{"formula": "SiNF", "sg": "Pmn21", "xc": "r2SCAN", "refractive indices for light polarised (along a)": 1.756, "refractive indices for light polarised (along b)": 1.563, "refractive indices for light polarised (along c)": 1.733}
{"formula": "PdMg2O4", "sg": "Cmmm", "case": "CB electrons", "xc": "r2SCAN+SOC", "Seebeck coefficient at 900 K (doping 1e+18 per cm³) [μV/K]": -774, "Seebeck coefficient at 900 K (doping 1e+19 per cm³) [μV/K]": -576, "Seebeck coefficient at 900 K (doping 1e+20 per cm³) [μV/K]": -378, "Seebeck coefficient at 900 K (doping 1e+21 per cm³) [μV/K]": -189}
{"formula": "BaAg2GeTe3S", "sg": "P1", "case": "electrons", "xc": "r2SCAN+SOC", "remark": "The undoped crystal's own electrons and holes change the coefficient by 10 μV/K or more up to 10¹⁹ per cm³ at 600 K and up to 10¹⁹ at 900 K, and the second set's often at heavier doping and lower temperature too. Those values hang on the gap, and on giving electrons and holes the same relaxation time. r2SCAN usually makes a gap too narrow. HSE06 gives these bands a gap of 0.65 eV", "Seebeck coefficient at 600 K (doping 1e+18 per cm³) [μV/K]": -94, "Seebeck coefficient at 600 K (doping 1e+19 per cm³) [μV/K]": -255, "Seebeck coefficient at 600 K (doping 1e+20 per cm³) [μV/K]": -120, "Seebeck coefficient at 600 K (doping 1e+21 per cm³) [μV/K]": -55}
{"formula": "B20 RuSi", "case": "300 K", "xc": "r2SCAN", "median free path (heat carriers) [nm]": 69, "median speed (heat carriers) [km/s]": 3.6, "median lifetime (heat carriers) [ps]": 16}
{"formula": "NdBr3", "sg": "Cmcm", "case": "mobile holes (h⁺)", "xc": "r2SCAN+SOC", "Seebeck coefficient at 600 K (doping 1e+18 per cm³) [μV/K]": 612, "Seebeck coefficient at 600 K (doping 1e+19 per cm³) [μV/K]": 415, "Seebeck coefficient at 600 K (doping 1e+20 per cm³) [μV/K]": 226, "Seebeck coefficient at 600 K (doping 1e+21 per cm³) [μV/K]": 84}
{"formula": "Rb3Ta(O2)4", "sg": "I-42m", "xc": "r2SCAN", "rms displacement along one axis at 0 K (Rb) [Å]": 0.055, "rms displacement along one axis at 0 K (Ta) [Å]": 0.033, "rms displacement along one axis at 0 K (O) [Å]": 0.068}
{"formula": "Sr5As4", "sg": "Cmce", "xc": "HSE06+SOC", "undoped Seebeck coefficient (600 K) [μV/K]": 11, "undoped Seebeck coefficient (900 K) [μV/K]": -28}
{"formula": "Ba2LaAlS5", "sg": "Cmc21", "xc": "r2SCAN+rVV10", "isochoric specific heat at 298 K [J/(g K)]": 0.344}
{"formula": "C14 Laves phase Tc2Th", "xc": "r2SCAN", "highest phonon frequency [cm-1]": 256, "mean phonon frequency [cm-1]": 129, "Debye temperature of the mean phonon frequency [K]": 247, "widest phonon gap [cm-1]": 0, "zero point energy [meV/atom]": 23.9, "isochoric specific heat at 298 K [J/(g K)]": 0.169}
{"formula": "CdMgSe2", "sg": "R3m", "case": "mobile holes (h⁺)", "xc": "HSE06+SOC", "Seebeck coefficient at 300 K (doping 1e+18 per cm³) [μV/K]": 467, "Seebeck coefficient at 300 K (doping 1e+19 per cm³) [μV/K]": 277, "Seebeck coefficient at 300 K (doping 1e+20 per cm³) [μV/K]": 132, "Seebeck coefficient at 300 K (doping 1e+21 per cm³) [μV/K]": 44}
{"formula": "InCu4Tb", "sg": "F-43m", "xc": "r2SCAN+SOC", "remark": "The undoped crystal's own electrons and holes change the coefficient by 10 μV/K or more up to 10²⁰ per cm³ at 300 K, up to 10²¹ at 600 K and up to 10²¹ at 900 K, and the second set's often at heavier doping and lower temperature too. Those values hang on the overlap, and on giving electrons and holes the same relaxation time. r2SCAN can close a real gap. In the DFT code and without spin-orbit coupling, HSE06 gives these bands no gap", "undoped Seebeck coefficient (300 K) [μV/K]": 11, "undoped Seebeck coefficient (600 K) [μV/K]": 7, "undoped Seebeck coefficient (900 K) [μV/K]": 3}
{"formula": "ZrBaTeO6", "sg": "P-31c", "xc": "r2SCAN", "calculated least direct gap with spin-orbit coupling [eV]": 3.51}
{"formula": "ZnBa2N2", "sg": "I4/mmm", "xc": "r2SCAN", "remark": "without LO-TO splitting", "highest zone-center phonon frequency [cm-1]": 651}
{"formula": "Ag2In2GeS6", "sg": "Cc", "xc": "r2SCAN", "largest Pockels coefficient [pm/V]": 2.68, "largest n3r [pm/V]": 40.4, "largest n3r over the permittivity along the field [pm/V]": 3.99}
{"formula": "WSr2N3", "sg": "P-1", "case": "300 K", "xc": "r2SCAN", "lattice thermal conductivity [W/(m K)]": 3.4, "isotopically pure lattice thermal conductivity [W/(m K)]": 3.4, "lattice thermal conductivity in 100 nm grains [W/(m K)]": 2.5, "lattice thermal diffusivity [mm²/s]": 1.7, "isochoric heat capacity [MJ/(m³ K)]": 1.95, "heat capacity weighted anharmonic linewidth percent of frequency": 2.3}
{"formula": "MoO3", "sg": "R3c", "xc": "r2SCAN", "remark": "without LO-TO splitting", "highest zone-center phonon frequency [cm-1]": 1021, "measured": "MoO3 (orthorhombic alpha, Pnma): highest zone-centre phonon 994 cm⁻¹ (powder, micro-Raman)"}
{"formula": "Bi6Ca4O13", "sg": "Amm2", "xc": "r2SCAN", "remark": "signs depend on the cell's orientation", "Pockels coefficient (r51) [pm/V]": -5.83, "Pockels coefficient (r23) [pm/V]": -1.16, "Pockels coefficient (r33) [pm/V]": -1.08, "Pockels coefficient (r42) [pm/V]": 0.97, "Pockels coefficient (r13) [pm/V]": -0.20}
{"formula": "orthorhombic inverse perovskite Sr3SiO", "xc": "r2SCAN+rVV10", "rms displacement along one axis at 298 K (Sr) [Å]": 0.110, "rms displacement along one axis at 298 K (Si) [Å]": 0.108, "rms displacement along one axis at 298 K (O) [Å]": 0.090}
{"formula": "Sr3Ga3NbSi2O14", "sg": "P321", "case": "at 300 K", "xc": "r2SCAN", "lattice thermal conductivity (a) [W/(m K)]": 1.6, "lattice thermal conductivity (b) [W/(m K)]": 1.6, "lattice thermal conductivity (c) [W/(m K)]": 2.4}
{"formula": "AuK2P", "sg": "Cmcm", "case": "300 K", "xc": "r2SCAN+rVV10", "lattice thermal conductivity within one 100 nm grain (a) [W/(m K)]": 1.3, "lattice thermal conductivity within one 100 nm grain (b) [W/(m K)]": 0.99, "lattice thermal conductivity within one 100 nm grain (c) [W/(m K)]": 1.2}
{"formula": "Ti3GeO8", "sg": "C222", "case": "at 600 K", "xc": "r2SCAN", "lattice thermal conductivity within one 100 nm grain (a) [W/(m K)]": 5.4, "lattice thermal conductivity within one 100 nm grain (b) [W/(m K)]": 3.1, "lattice thermal conductivity within one 100 nm grain (c) [W/(m K)]": 5.3}
{"formula": "GaHo3S6", "sg": "Cmc21", "case": "300 K", "xc": "r2SCAN", "frequency below which heat is carried (50%) [cm-1]": 38, "frequency below which heat is carried (90%) [cm-1]": 86}
{"formula": "HfCoAs", "sg": "Pnma", "xc": "r2SCAN", "remark": "without LO-TO splitting", "highest zone-center phonon frequency [cm-1]": 286}
{"formula": "CuSbAs2", "sg": "I-42d", "case": "mobile holes (h⁺)", "xc": "r2SCAN+SOC", "remark": "The undoped crystal's own electrons and holes change the coefficient by 10 μV/K or more up to 10²⁰ per cm³ at 300 K, up to 10²⁰ at 600 K and up to 10²¹ at 900 K, and the second set's often at heavier doping and lower temperature too. Those values hang on the overlap, and on giving electrons and holes the same relaxation time. r2SCAN can close a real gap. HSE06 gives these bands no gap", "Seebeck coefficient at 900 K (doping 1e+18 per cm³) [μV/K]": 0, "Seebeck coefficient at 900 K (doping 1e+19 per cm³) [μV/K]": 1, "Seebeck coefficient at 900 K (doping 1e+20 per cm³) [μV/K]": 16, "Seebeck coefficient at 900 K (doping 1e+21 per cm³) [μV/K]": 69}